With GGA-PBEsol, we obtain for UHg2 (space group P6/mmm) an average volume per atom of 21.9 Å3/atom. Measurements on it find a volume of 23.00 Å³/atom (diffraction). With PET-OMat-S (machine-learned potential), we obtain for Zr$_5$VC$_6$ (space group C2/m) (-2.25% biaxial strain in the (001) plane) an average volume per atom of 12.0 Å3/atom. With PET-MAD-S 1.6 (machine-learned potential), we obtain for BaSbAs$_2$ (space group C2/m) an average volume per atom of 30.3 Å3/atom. Calculations on Co4Cu5Ni (space group P2/m) with PET-OMat-S (machine-learned potential) yield an average volume per atom of 11.4 Å3/atom.